{"compound": "SnGeTe2", "space_group": "Cm", "method": "TPSS", "calculated band gap [eV]": 0.27}
{"compound": "Mo2S3Se", "space_group": "P3m1", "system": "at 1.5 GPa", "method": "GFN1-xTB (tight binding)", "remark": "doubtful: it relaxed to a cell whose proportions differ from the given one's by over 8%", "mean atomic volume [A^3/atom]": 17.9}
{"compound": "SnO2", "space_group": "I-42d", "method": "HSE06", "calculated smallest valence-to-conduction band gap at the same k-point [eV]": 4.015, "measured": "SnO2 (P42/mnm): band gap = 3.47 eV (298 K)"}
{"compound": "Hf2TiVN4", "space_group": "P4mm", "method": "PET-OMat-S (machine-learned potential)", "lowest Γ-point phonon frequency excluding acoustic modes (imaginary reported as negative) [cm-1]": 104.6}
{"compound": "NiPdGe2", "space_group": "Pmn2_1", "method": "r2SCAN", "mean atomic volume [A^3/atom]": 14.8}
{"compound": "In3GaSe4", "space_group": "P3m1", "system": "-2% biaxial strain in the (0001) plane", "method": "HSE06@PBE", "calculated band gap [eV]": 1.40}
{"compound": "GaAl3As4", "space_group": "R3m", "method": "LDA", "directional harmonic mean hole mass ⟨1/mh*⟩⁻¹ [m0]": 0.184}
{"compound": "In2BSb3", "space_group": "P-3m1", "system": "+2% biaxial strain in the (11-20) plane", "method": "PBEsol", "mean atomic volume [A^3/atom]": 23.9}
{"compound": "Ba3SrTe4", "space_group": "Pm-3m", "system": "+2% uniaxial strain along [110], other dimensions held", "method": "PBEsol", "directional harmonic mean hole mass ⟨1/mh*⟩⁻¹ [m0]": 0.359, "energy difference ΔE with respect to the unstrained lattice [meV/atom]": 2.745, "stress along the uniaxial loading direction (positive for tension) [GPa]": 1.066}
{"compound": "HfSnO4", "space_group": "Cmmm", "system": "+0.5% biaxial strain in the (001) plane", "method": "r2SCAN", "mean atomic volume [A^3/atom]": 12.3}
{"compound": "NbW3CN3", "space_group": "Cm", "system": "+3% biaxial strain in the (001) plane", "method": "PBE", "lattice parameter along the a axis [Å]": 5.896, "b-axis length [Å]": 5.997, "lattice parameter c [Å]": 5.772, "crystal density [g/cc]": 13.22, "mean nearest-neighbour distance [Å]": 2.214, "shortest Nb–X distance (X in the first shell) [Å]": 2.239}
{"compound": "TiMo", "space_group": "Cmmm", "method": "PBE", "lattice parameter along the a axis [Å]": 3.175, "b-axis length [Å]": 4.666, "lattice parameter c [Å]": 4.304, "crystal density [g/cc]": 7.489, "mean nearest-neighbour distance [Å]": 2.674, "shortest Mo–X distance (X in the first shell) [Å]": 2.674}
{"compound": "MnAs2O6", "space_group": "P-31m", "system": "-1.6% uniaxial strain along [11-20]", "method": "PBE", "magnetization M [μB/atom]": 0.56}
{"compound": "Mn2STe", "space_group": "Pm", "system": "+1.5% uniaxial strain along [100], other dimensions held", "method": "PBE", "remark": "doubtful: the gap is so narrow that the bands may be inverted", "directional harmonic mean hole mass ⟨1/mh*⟩⁻¹ [m0]": 0.543}
{"compound": "Li2VNbO6", "space_group": "R3", "method": "PBE+U", "calculated band gap [eV]": 2.77}
{"compound": "NbW2MoSi8", "space_group": "P2/m", "system": "+2.25% biaxial strain in the (010) plane", "method": "PET-MAD-S 1.6 (machine-learned potential)", "energy difference ΔE with respect to the unstrained lattice [meV/atom]": 16.82, "mean biaxial stress (tension positive) [GPa]": 8.612}
{"compound": "ScInTe3", "space_group": "P3m1", "method": "PBE+D3(BJ)", "mean atomic volume [A^3/atom]": 33.5}
{"compound": "AuCuZn2Si2", "space_group": "F222", "method": "vdW-DF", "mean atomic volume [A^3/atom]": 16.9}
{"compound": "ZrSnSe4", "space_group": "P-3m1", "system": "+1% biaxial strain in the (0001) plane", "method": "r²SCAN+D3(BJ)", "ε⊥ (normal to the (0001) plane) [%]": -0.610}
{"compound": "InGaO3", "space_group": "R-3", "system": "+3.6% biaxial strain in the (0001) plane", "method": "PET-OMAD-S+D3(BJ) (machine-learned potential)", "energy difference ΔE with respect to the unstrained lattice [meV/atom]": 31.51, "mean biaxial stress (tension positive) [GPa]": 12.27}
{"compound": "zinc tungsten oxide", "space_group": "P2/c", "system": "+1% uniaxial strain along [010]", "method": "SevenNet-l3i5+D3(BJ) (machine-learned potential)", "mean atomic volume [A^3/atom]": 11.4, "measured": "unstrained ZnWO4 (P2/c): volume = 11.07 Å³/atom (293 K, diffraction)"}
{"compound": "Al2SeS", "space_group": "P3m1", "method": "PBE+D3(BJ)", "remark": "without LO-TO splitting", "maximum zone-center phonon frequency (no LO-TO splitting) [cm-1]": 479}
{"compound": "Sn4S3Se3Te2", "space_group": "P3m1", "method": "PBE+D3(BJ)", "formation energy from the elements [eV/atom]": -0.16}
{"compound": "In3GaSb4", "space_group": "R3m", "method": "r²SCAN+D4", "remark": "doubtful: it includes the strain energy of another functional's geometry", "formation energy from the elements [eV/atom]": -0.20}
{"compound": "NiCu8Sb3", "space_group": "I-4m2", "method": "PBE", "mean atomic volume [A^3/atom]": 15.1}
{"compound": "CdZnSc4O8", "space_group": "F-43m", "method": "PBE", "directional harmonic mean hole mass ⟨1/mh*⟩⁻¹ [m0]": 0.945}
{"compound": "InAuO", "space_group": "Cmme", "method": "LAK", "DOS within ~0.4 eV of EF [states/eV per atom]": 0.106}
{"compound": "LaSi2TaO8", "space_group": "I-4m2", "method": "SevenNet-l3i5 (machine-learned potential)", "remark": "without LO-TO splitting", "maximum zone-center phonon frequency (no LO-TO splitting) [cm-1]": 1021}
{"compound": "CdZn2S3", "space_group": "P3m1", "method": "PBEsol", "calculated band gap [eV]": 1.27}
{"compound": "Sr2ZrSnO6", "space_group": "P4/mcc", "method": "PBE", "effective mass of electrons [m0]": 0.42}
{"compound": "WSTe", "space_group": "R3m", "method": "GW (G0W0 from PBE)", "calculated band gap [eV]": 0.80}
{"compound": "dhcp aluminium", "space_group": "P6_3/mmc", "system": "+2% biaxial strain in the (0001) plane", "method": "PBE", "remark": "without LO-TO splitting", "maximum zone-center phonon frequency (no LO-TO splitting) [cm-1]": 317}